DFT results

InAlO3 (space group P63/mmc), on the lattice of InGaO3
functional: PBE0
theoretical smallest direct gap: 4.257 eV

ScZnInO4 (space group R3m)
functional: PBE
theoretical smallest direct gap: 1.747 eV

Li3AlAs2Mo2O14 (space group P-1), +1.2% [001] uniaxial strain
functional: BLYP
theoretical smallest direct gap: 2.837 eV

Li6NbAsO8 (space group P2), +2% uniaxial strain along [010]
functional: PBE0@PBE
theoretical smallest direct gap: 6.068 eV

K2ScCuI6 (space group Fm-3m), lattice fixed to that of K2YCuI6
functional: PBEsol
theoretical smallest direct gap: 1.693 eV

tetragonal perovskite BaTiO3, -1% [100] uniaxial strain
functional: optB86b-vdW
theoretical smallest direct gap: 2.269 eV
measured: unstrained BaTiO3 (tetragonal, P4mm): smallest direct gap 3.13 eV (single crystal, 298 K, from k^2 extrapolation, optical absorption edge)

Sc2GaN3 (space group P-3m1), lattice fixed to that of Sc2AlN3
functional: HSE06
theoretical smallest direct gap: 3.146 eV

WZ InP, +4.5% strain along [0001], no Poisson relaxation
functional: PBE0
theoretical smallest direct gap: 1.505 eV
measured: InP (P63mc): band gap 1.42 eV (nanostructure, 300 K, photoluminescence)

Ta2O5 (space group Cmmm)
functional: optB88-vdW
theoretical smallest direct gap: 2.952 eV
measured: Ta2O5 (Amm2): band gap 4.0 eV (powder, diffuse reflectance)

InGa3Al2N6 (space group Cm), -1.5% biaxial strain in the (001) plane
functional: HSE06@PBE
theoretical smallest direct gap: 2.832 eV

Ti2Si3C5 (space group P3m1), at a pressure of 20 GPa
functional: HSE06
theoretical smallest direct gap: 1.976 eV

InHgAsS3 (space group Cc), +0.75% equibiaxial strain in (001)
functional: HSE06@PBE
theoretical smallest direct gap: 1.590 eV

AlBNP (space group P-6m2)
functional: LDA
theoretical smallest direct gap: 0.946 eV

ordered In0.5Al1.5O3 (space group R3), -1.5% equibiaxial strain in (11-20)
functional: PBEsol
theoretical smallest direct gap: 3.801 eV

RuO4 (space group C2/c), -1.5% equibiaxial strain in (100)
functional: HSEsol
theoretical smallest direct gap: 3.520 eV

ordered Mg0.25Zn0.75O (space group P3m1), +1.5% [0001] uniaxial strain
functional: PBEsol0
theoretical smallest direct gap: 3.499 eV
measured: Mg0.25Zn0.75O (alloy, wurtzite, P63mc): band gap 3.8 eV (film, 300 K, optical absorption)

Pb3Zr2SnO9 (space group P4/mmm), at 3 GPa
functional: HSE06
theoretical smallest direct gap: 3.565 eV

sphalerite (ZnS)
functional: GW (G0W0 from PBE)
theoretical smallest direct gap: 3.395 eV
measured: band gap 3.6 eV (sphalerite)

tetragonal PbTiO3, +2% equibiaxial strain in (001)
functional: RPBE
theoretical smallest direct gap: 2.784 eV

rock salt LiF, +1.6% [001] uniaxial strain
functional: GW (G0W0 from LDA)
theoretical smallest direct gap: 13.96 eV
measured: unstrained LiF (Fm-3m): band gap 14.2 eV

Sc4In3N7 (space group C2/m)
functional: HSE06
theoretical smallest direct gap: 2.877 eV

moissanite-6H (SiC), initialized in the P63mc phase
functional: WC
theoretical smallest direct gap: 3.056 eV
measured: SiC (cubic, F-43m): smallest direct gap 6.0 eV (300 K)

low kalsilite (KAlSiO4)
functional: HSE06@PBE
theoretical smallest direct gap: 6.451 eV

PbSn2O3 (space group P4/nmm), -0.75% [001] uniaxial strain
functional: PBE0@PBE
theoretical smallest direct gap: 2.709 eV

Ba2ZrTiO6 (space group P4/mmm)
functional: LDA
theoretical smallest direct gap: 2.226 eV

Li2SnN2 (space group P-3m1), +1.5% [0001] uniaxial strain
functional: GW (G0W0 from LDA)
theoretical smallest direct gap: 3.235 eV

YLiOSe (space group P3m1)
functional: PBE0@PBE
theoretical smallest direct gap: 3.447 eV

In4Ga2P3As3 (space group Cm), -2.25% strain along [001], no Poisson relaxation
functional: HSE06@PBE
theoretical smallest direct gap: 1.054 eV

Si2As3PO14 (space group P1), +1% biaxial strain in the (001) plane
functional: HSE06@PBE
theoretical smallest direct gap: 4.572 eV

ordered Mg0.5Cd0.5S0.5Se0.5 (space group P3m1), -1.6% equibiaxial strain in (10-10)
functional: HSE06@PBE
theoretical smallest direct gap: 2.213 eV

zinc-blende SiGe (space group F-43m), -1.6% biaxial strain in the (001) plane
functional: HSE06@PBE
theoretical smallest direct gap: 2.648 eV

ordered InTe0.5Se0.25S0.25, nanosheet
functional: LDA
theoretical smallest direct gap: 0.858 eV